DFT results

With r²SCAN, we obtain for InGaAlN3 (Cm) a volume of 12.3 Å³ per atom.
With PET-MAD-S 1.6 (machine-learned potential), we obtain for PbSi4CGe4 (Imm2) (+1% (001) biaxial strain) a volume of 20.8 Å³ per atom.
With GGA-PBEsol, we obtain for thorium germanide (Th3Ge2) (P4/mbm) (-2.25% (001) biaxial strain) a volume of 25.0 Å³ per atom. Experimentally, unstrained Th3Ge2 (P4/mbm) has a volume of 26.51 Å³/atom (diffraction).
Calculations on TaNbAsP (Imm2) with SevenNet-0 (machine-learned potential) yield a volume of 17.1 Å³ per atom.
With GGA-PBEsol, we obtain for YIn2GaO6 (R3) a volume of 12.2 Å³ per atom.
With r²SCAN, we obtain for thortveitite-type In2Ge2O7 a volume of 13.0 Å³ per atom. In the lab, it shows a volume of 12.54 Å³/atom (diffraction).
With DFT-LDA, we obtain for MnV2O6 (C2/m) a volume of 11.9 Å³ per atom.
Calculations on B1 InN with GGA-PBEsol yield a volume of 12.5 Å³ per atom. As measured, InN (P63mc) has a volume of 15.39 Å³/atom (diffraction).
Calculations on intermetallic AgAu2Pt (F-43m) with PET-MAD-S 1.6 (machine-learned potential) yield a volume of 17.2 Å³ per atom.
Calculations on niobium vanadium silicide (NbV4Si3) (I4/mcm) (+1.2% (001) biaxial strain) with PET-OMAD-S (machine-learned potential) yield a volume of 13.6 Å³ per atom.
Calculations on lithium iridium molybdenum oxide (Li2IrMoO6) (R-3) with PET-OMat-S (machine-learned potential) yield a volume of 10.3 Å³ per atom.
Calculations on intermetallic La5AgPb3 (P6_3/mcm) (+2.4% (10-10) biaxial strain) with MACE-MPA-0 (machine-learned potential) yield a volume of 33.6 Å³ per atom.
Calculations on gallium aluminum arsenide (GaAl7As8) (P-4m2) (+2% (001) biaxial strain) with PET-OMat-S+D3(BJ) (machine-learned potential) yield a volume of 23.2 Å³ per atom.
Calculations on zinc tin fluoride (ZnSnF6) (Pm) (-4.5% (100) biaxial strain) with r²SCAN+rVV10 yield a volume of 11.7 Å³ per atom. When unstrained ZnSnF6 (R-3) is measured, the volume is 13.55 Å³/atom (diffraction).
Calculations on alpha-Si3N4 (P31c) (-1% [11-20] uniaxial strain) with GGA-PBEsol yield a volume of 10.5 Å³ per atom. Experimentally, unstrained Si3N4 (P31c) has a volume of 10.49 Å³/atom (diffraction).
With GGA-PBEsol, we obtain for Zn5SeTe4 (Imm2) (+1.5% (001) biaxial strain) a volume of 26.9 Å³ per atom.